Compound	Symmetry	Case	lab value	Method	Remark	Result
Ti4Ga5Sn	P4/m	-	-	DFT-PBEsol	-	N(E) within ~0.2 eV of E_F 0.473 states/eV per atom; G_VRH 72.63 GPa; Hill-averaged Young's modulus 180.2 GPa; elastic stiffness constant C11 200.0 GPa; elastic stiffness constant C12 60.27 GPa; elastic stiffness constant C13 83.06 GPa
RhSi3As2	P1	Pd replacing Rh (site 2 of 2), 1 in 6	-	DFT-HSE06	-	theoretical widest gap in the density of states around E_F 0.303 eV; theoretical energy of the lowest unoccupied state relative to the highest occupied state 0.000 eV
PdNi5Se8	F-43m	-	-	MACE-MPA-0 (machine-learned potential)	-	polycrystalline P-wave velocity 4.397 km/s; speed of sound (shear waves, polycrystal) 2.026 km/s; Debye temperature derived from elastic moduli 256.6 K
Sr2Pd4Ge3Si	P-4m2	neutral missing Ge atom (5-fold site), 30-atom cell, from the pure elements	-	DFT-r2SCAN	-	formation enthalpy 1.59 eV
PtAg3	Pm-3m	Mg substituting for Ag, 1 in 24	-	OFR2	doubtful: it includes the strain energy of another functional's geometry	substitution energy -1.44 eV
Co2HfSi2	I4/mmm	Ir replacing Hf, 1 in 5	-	rMS-RPBEl	doubtful: it includes the strain energy of another functional's geometry	substitution energy 3.61 eV
NbW3S6Se2	Imm2	Mo replacing W (next to 6 S), 1 in 6	-	DFT (LDA)	doubtful: it includes the strain energy of another functional's geometry	substitution energy -0.21 eV
LiBi4Nb3O14	C2/c	neutral O vacancy (site 3 of 7), 44-atom cell	undoped LiBi4Nb3O14 (C2/c): band gap 3.0 eV (UV-visible spectra)	DD-r²SCANH	doubtful	theoretical widest gap in the density of states around E_F 2.132 eV